1. Nb6O16Sr in Amm2: r²SCAN theoretical band gap 2.2 eV
2. MgSe3Zn2 in Cc: DD-RSH-CAM with spin-orbit coupling theoretical band gap 3.3 eV
3. Mg2N3Nb in Cmc21: HSE06 theoretical band gap 3.8 eV
4. CaCu2Se3SiTe in Cm: HSE06 theoretical band gap 2.3 eV
5. calcium metaborate(I), NSP calculation: HSE06 theoretical band gap 7.0 eV
6. Cu2K2S4Th in C2/m: HSE06 theoretical band gap 1.9 eV [experiment: optical gap 2.17 eV (at an unstated temperature, by optical spectroscopy)]
7. GeP4SiZn2 in I-4: G0W0 with spin-orbit coupling theoretical band gap 2.0 eV
8. Mg2ZnS3 in Cc: r²SCAN+rVV10 theoretical band gap 3.6 eV